Simulation summary

hexagonal ZrRuC (No. 189) by BLYP => calculated band gap 0.00 eV
LiAlF4 (R-3m) by HSE06@PBE => calculated band gap 8.62 eV
orthorhombic MgHfO<sub>3</sub> (No. 64) by PBE => calculated band gap 3.41 eV
CuAu-ordered Ga<sub>0.5</sub>Al<sub>0.5</sub>N by LDA => calculated band gap 3.03 eV
Cr3Mn3Zn2C2 (P-4m2), -0.75% biaxial strain in the (110) plane by PBEsol => calculated band gap 0.00 eV
zinc-blende SiC by GW (G0W0 from LDA) => calculated band gap 2.28 eV [lab value: band gap = 2.3 eV (β, sphalerite, 298 K)]
trigonal ordered W<sub>0.75</sub>Mo<sub>0.25</sub>S<sub>0.25</sub>Se<sub>1.75</sub> (No. 156), biaxial ε<sub>∥</sub> = +1%, (0001) plane by PBE0@PBE => calculated band gap 1.92 eV
trigonal CsCu<sub>3</sub>S<sub>2</sub> (No. 164) by HSE06 => calculated band gap 2.59 eV
cubic ordered Cd<sub>0.25</sub>Zn<sub>0.75</sub>Se (No. 215), biaxial ε<sub>∥</sub> = +1.6%, (001) plane by RPBE => calculated band gap 1.13 eV [lab value: Cd0.25Zn0.75Se (alloy, F-43m): band gap = 2.46 eV (film, 15 K, photoluminescence)]
tetragonal K<sub>2</sub>ZrWO<sub>6</sub> (No. 123), shear strain of +4.5% between the [110] and [001] directions by r2SCAN => calculated band gap 0.00 eV
trigonal HfSi<sub>5</sub>C<sub>6</sub> (No. 156) by HSE06 => calculated band gap 1.81 eV
cubic NiSi (No. 225) by vdW-DF2 => calculated band gap 0.00 eV [lab value: NiSi (Pnma): band gap = 0 eV (metallic, no gap)]